First-principles data

Within GGA-PBEsol, AgAlSeTe in I212121 (remark: without LO-TO splitting) is found to have a highest Γ-point phonon frequency of 338 cm^-1.
potassium cadmium gallium selenide (KCd2GaSe4) in I-4, tetragonal was studied in GGA-PBEsol (remark: without LO-TO splitting), where its highest Γ-point phonon frequency equals 226 cm^-1.
barium zinc oxide (BaZnO2) in P3_121, trigonal ([1-100] axis strained uniaxially by -1%) was studied in HSE (remark: without LO-TO splitting), where its highest Γ-point phonon frequency equals 633 cm^-1.
Ta2CoRu5 intermetallic in I4/mmm, tetragonal was studied in r²SCAN (remark: without LO-TO splitting), where its highest Γ-point phonon frequency equals 252 cm^-1.
Within PET-OMat-S (machine-learned potential), In4P2AsSb in P3m1, trigonal (remark: without LO-TO splitting) is found to have a highest Γ-point phonon frequency of 293 cm^-1.
Within r²SCAN+D3(BJ), BiSAt in P21/m (+3% uniaxial strain along [100]) (remark: without LO-TO splitting) is found to have a highest Γ-point phonon frequency of 251 cm^-1.
Within PET-OMAD-S (machine-learned potential), Ga6AsP2Sb3 in C2/m (remark: without LO-TO splitting) is found to have a highest Γ-point phonon frequency of 246 cm^-1.
La3PS2 in Immm, orthorhombic was studied in GGA-PBEsol (remark: without LO-TO splitting), where its highest Γ-point phonon frequency equals 269 cm^-1.
Within PET-MAD-S 1.6 (machine-learned potential), zirconium gold phosphide (ZrAu5P) in P4/mmm, tetragonal (remark: without LO-TO splitting) is found to have a highest Γ-point phonon frequency of 177 cm^-1.
rock-salt SrO in Fm-3m was studied in GGA-PBEsol (remark: without LO-TO splitting), where its highest Γ-point phonon frequency equals 203 cm^-1. Experiment gives it a highest zone-centre phonon of 227 cm⁻¹ (infrared dielectric response).
SnCs2Cl2I2 in I4/mmm, tetragonal (-0.8% equibiaxial strain in (100)) was studied in HSE (remark: without LO-TO splitting), where its highest Γ-point phonon frequency equals 112 cm^-1.
Within r²SCAN+rVV10, zirconium titanium telluride (Zr2TiTe6) in C2/m, monoclinic (remark: without LO-TO splitting) is found to have a highest Γ-point phonon frequency of 240 cm^-1.